{"compound": "Hg5Se4Te", "space_group": "P3m1", "method": "HSE03", "calculated electronic band gap [eV]": 0.00}
{"compound": "sodium bismuth sulfide", "space_group": "R-3m, rhombohedral", "system": "initial space group R-3m", "method": "HSE06", "calculated electronic band gap [eV]": 2.15, "expt.": "NaBiS2 (alloy, Fm-3m): band gap = 1.4 eV (nanostructure, optical absorption)"}
{"compound": "hafnium titanate", "space_group": "P-4m2, tetragonal", "method": "r2SCAN", "remark": "doubtful", "calculated electronic band gap [eV]": 2.82, "expt.": "HfTiO4 (orthorhombic, Pbcn): optical gap = 3.42 eV (film, annealed, indirect allowed transition, XPS Hf:Ti 0.38:0.62, optical absorption)"}
{"compound": "PbCdSe2", "space_group": "P63mc, hexagonal", "method": "LDA", "atomic volume [Å^3/atom]": 28.9}
{"compound": "strontium iron niobate", "space_group": "C2/m, monoclinic", "method": "HISS", "remark": "not the ground state", "magnetic moment [Bohr magnetons per atom]": 0.50}
{"compound": "Na3PTe4", "space_group": "Pmn21, orthorhombic", "method": "HSE06", "atomic volume [Å^3/atom]": 33.4}
{"compound": "SbI3Cl8", "space_group": "P-1, triclinic", "method": "r²SCAN+D3(BJ)", "maximum first-shell I–neighbour separation r_max [angstrom]": 2.912}
{"compound": "Na2TlBr3", "space_group": "Immm, orthorhombic", "method": "PET-OMat-S (machine-learned potential)", "bulk modulus B [GPa]": 17}
{"compound": "Au5Zn", "space_group": "P-62m, hexagonal", "method": "OFR2", "formation energy [eV atom⁻¹]": -0.07}
{"compound": "C24H16F4I2N2", "space_group": "P-1", "system": "+2.4% uniaxial strain along [010], other dimensions held", "method": "vdW-DF-cx", "hole eff. mass (directional harmonic avg.) [m₀]": 4.073}
{"compound": "MoRu6Co", "space_group": "Cmm2, orthorhombic", "system": "uniaxial strain ∥ [010]: +1.6%", "method": "MACE-MPA-0 (machine-learned potential)", "E_strain [meV/atom]": 5.234, "uniaxial stress (tension positive) [GPa]": 7.533}
{"compound": "Cu5GaAl4", "space_group": "P4/mmm, tetragonal", "method": "PBEsol", "atomic volume [Å^3/atom]": 13.1}
{"compound": "Ni2Cu2Sn3", "space_group": "Amm2, orthorhombic", "method": "PET-OMat-S (machine-learned potential)", "atomic volume [Å^3/atom]": 17.3}
{"compound": "theta-alumina", "system": "uniaxial strain ∥ [100]: +3.6%", "method": "rigid-ion Morse (force field)", "E_strain [meV/atom]": 5.418, "uniaxial stress (tension positive) [GPa]": 5.674}
{"compound": "CuGe2P3", "space_group": "Cc, monoclinic", "method": "HSE06", "calculated lowest direct bandgap [eV]": 1.133, "expt.": "CuGe2P3 (E1, F-43m): optical gap = 0.9 eV (powder, 300 K, diffuse reflection)"}
{"compound": "HfNbV2N4", "space_group": "P4/mmm, tetragonal", "method": "PBEsol+DMFT", "largest persistent d-electron local moment in the paramagnet [Bohr magnetons]": 2.280, "largest unscreened (instantaneous) d-shell local moment [Bohr magnetons]": 2.602}
{"compound": "bismuth niobate", "space_group": "C2/c, monoclinic", "method": "r2SCAN", "median energy of optical transitions [eV]": 6.616}
{"compound": "HfNb3In2", "space_group": "P1, triclinic", "system": "ε_biax = -3% in the (001) plane, all other strains zero", "method": "SevenNet-l3i5 (machine-learned potential)", "E_strain [meV/atom]": 33.17, "direction-averaged in-plane stress σ_ip (positive for tension) [GPa]": -9.658}
{"compound": "Ti7InN2", "space_group": "Fm-3m, cubic", "method": "r2SCAN", "bulk modulus B [GPa]": 168}
{"compound": "BaSrLi2P2", "space_group": "P-3m1", "method": "HSE06", "calculated electronic band gap [eV]": 1.71}
{"compound": "Ge4SSeTe2", "space_group": "P4/mmm", "method": "SevenNet-l3i5 (machine-learned potential)", "atomic volume [Å^3/atom]": 24.5}
{"compound": "MgLaNi2Ga2", "space_group": "P-3m1, trigonal", "method": "PBEsol", "atomic volume [Å^3/atom]": 17.5}
{"compound": "Tl2BaPtO4", "space_group": "I-4m2", "system": "on the lattice of K2BaPtO4", "method": "PBEsol", "remark": "doubtful: a missing or small moment may come from starting with too little spin, or none", "calculated electronic band gap [eV]": 0.00}
{"compound": "Ca2Nb2SnGe", "space_group": "Cmcm", "system": "-0.5% uniaxial strain along [010]", "method": "r2SCAN", "atomic volume [Å^3/atom]": 23.5}
{"compound": "C6H11AuCl2S3", "space_group": "P212121, orthorhombic", "system": "uniaxial strain ∥ [001]: +2%", "method": "DD-RSH-CAM", "calculated lowest direct bandgap [eV]": 6.417}
{"compound": "Ru2CoAl3", "space_group": "Cmmm, orthorhombic", "method": "SevenNet-0 (machine-learned potential)", "isotropic shear modulus μ (Hill approximation) [GPa]": 62.59, "isotropic Young's modulus in the Voigt–Reuss–Hill (VRH) scheme [GPa]": 167.3, "Poisson's ratio (Voigt–Reuss–Hill average)": 0.337, "longitudinal wave velocity of the polycrystalline aggregate [km/s]": 5.925, "transverse sound velocity v_t of the polycrystalline aggregate [km/s]": 2.941, "Debye temperature Θ_D from the average sound velocity [K]": 417.1}
{"compound": "C7H4Br2O", "space_group": "P21", "method": "r²SCAN+D3(BJ)", "atomic volume [Å^3/atom]": 13.2}
{"compound": "In3Ga4P4As3", "space_group": "R3m", "method": "r²SCAN-L", "calculated lowest direct bandgap [eV]": 0.356}
{"compound": "Ru2MoAl7Co", "space_group": "Cm, monoclinic", "method": "PET-OMat-S (machine-learned potential)", "remark": "without LO-TO splitting", "highest phonon wavenumber at q = 0 (without LO–TO splitting) [cm^-1]": 383}
{"compound": "LiTiRhPb", "space_group": "F-43m", "method": "optB88-vdW", "isotropic shear modulus μ (Hill approximation) [GPa]": 35.73, "isotropic Young's modulus in the Voigt–Reuss–Hill (VRH) scheme [GPa]": 96.76, "elastic tensor component C11 [GPa]": 143.9, "elastic tensor component C12 [GPa]": 93.91, "elastic tensor component C44 [GPa]": 45.40}
{"compound": "BaCa2MgSi2O8", "space_group": "P-3m1, trigonal", "method": "r2SCAN", "remark": "doubtful", "hole eff. mass (directional harmonic avg.) [m₀]": 1.985}
{"compound": "CdCuTiSe4", "space_group": "I-4, tetragonal", "method": "r2SCAN", "electronic DOS in a window of about ±0.2 eV centered on the Fermi energy [states/eV per atom]": 0.737}